Computed values

Calculations on rutile-type osmium(IV) oxide with HSEsol yield a calculated VBM–CBM gap of 0.2 eV.

With B3LYP, we obtain for Ba3Er2P4S16 (space group Pbcn) (on the r2SCAN structure) (remark: 4f levels left out) a calculated VBM–CBM gap of 3.8 eV.

Calculations on Ba4Ge3S9Cl2 (space group P6_3) with HSEsol yield a calculated VBM–CBM gap of 3.8 eV. When it is measured, the band gap is 2.91 eV (hexagonal).

With HSE06, we obtain for NaFeO2 (space group Pna21) a calculated VBM–CBM gap of 4.7 eV.

With vdW-DF-cx, we obtain for BiBa6B3S12 (space group P2_1/c) a calculated VBM–CBM gap of 2.4 eV.

Calculations on claudetite (As2O3) (space group P21/c) (on the r2SCAN+rVV10 structure) with an optimally tuned hybrid with spin-orbit coupling yield a calculated VBM–CBM gap of 5.8 eV. Experimentally, it has a band gap of 4.0 eV (monoclinic).

Calculations on dimagnesium plumbide (Mg2Pb) (space group Fm-3m) with AM05 yield a calculated VBM–CBM gap of 0.0 eV.

Calculations on Tl3AsSe3 (space group R3m) (on the r2SCAN+rVV10 structure) with HSE06 with spin-orbit coupling yield a calculated VBM–CBM gap of 0.9 eV. In experiments on it, the band gap is 1.3 eV.

Calculations on KAg2PS4 (space group I-42m) (on the r2SCAN structure) with G₀W₀@PBE yield a calculated VBM–CBM gap of 2.2 eV. Experiment gives it a band gap of 2.92 eV (powder, optical absorption edge).

Calculations on layered perovskite neodymium dititanate with r²SCAN+rVV10 (remark: 4f levels left out) yield a calculated VBM–CBM gap of 3.4 eV.

Calculations on FeBaF4 (space group Cmc2_1) with BLYP yield a calculated VBM–CBM gap of 0.5 eV.

Calculations on BiPbO2Cl (space group Cmcm) (using the r²SCAN-relaxed structure) with CAM-B3LYP yield a calculated VBM–CBM gap of 5.8 eV. Experimentally, it has an optical gap of 2.45 eV (at an unstated temperature, by diffuse reflectance, on a powder).

With HSE06, we obtain for tetragonal scheelite bismuth orthovanadate (space group I4_1/a) a calculated VBM–CBM gap of 3.4 eV.

With r²SCANh, we obtain for CsTbCdSe3 (space group Cmcm) (on the r2SCAN+rVV10 structure) (remark: 4f levels left out) a calculated VBM–CBM gap of 3.2 eV. Measurements on CsTbCdSe3 (Cmcm) find a band gap of 2.6 eV (single crystal, (001) face).

Calculations on InF3 (space group R-3c) with B3LYP yield a calculated VBM–CBM gap of 6.3 eV. Experiment gives it a band gap of 8.2 eV.

Calculations on α-Sn2Hg3K2S8 with B3LYP yield a calculated VBM–CBM gap of 2.7 eV. Experimentally, it has a band gap of 2.39 eV (α, orthorhombic).

Calculations on dirhenium heptoxide (Re2O7) (space group P2_12_12_1) with HSE06+D3 (remark: D3 may have made this false) yield a calculated VBM–CBM gap of 4.3 eV.

With evGW0, we obtain for lorandite (TlAsS2) (after r2SCAN+rVV10 structural relaxation) a calculated VBM–CBM gap of 2.6 eV. As measured, TlAsS2 (P21/c) has a band gap of 1.8 eV (lorandite).

With PBE0, we obtain for Bi2PbS4 (space group Pnma) (remark: it relaxed far from the starting structure) a calculated VBM–CBM gap of 2.1 eV.

With r²SCAN0, we obtain for CdCs2Ge3Se8 (space group P2_12_12_1) a calculated VBM–CBM gap of 3.5 eV. When CdCs2Ge3Se8 (P212121) is measured, the band gap is 2.49 eV (orthorhombic).

Calculations on CdI2-type germanium(II) iodide (space group P-3m1) with B3LYP (remark: it relaxed far from the starting structure) yield a calculated VBM–CBM gap of 3.2 eV. Experiment gives it a band gap of 2.59 eV (optical measurement).

With r²SCAN+D4, we obtain for rock-salt calcium monotelluride a calculated VBM–CBM gap of 1.9 eV. Experimentally, it has an optical gap of 4.1 eV.

Calculations on tetragonal thallium indium selenide (space group I4/mcm) with HSE06+D3 yield a calculated VBM–CBM gap of 0.9 eV. Experimentally, it has a band gap of 1.2 eV (indirect).

With SCAN, we obtain for CeNaP2Se6 (space group P2_1/c) a calculated VBM–CBM gap of 0.8 eV.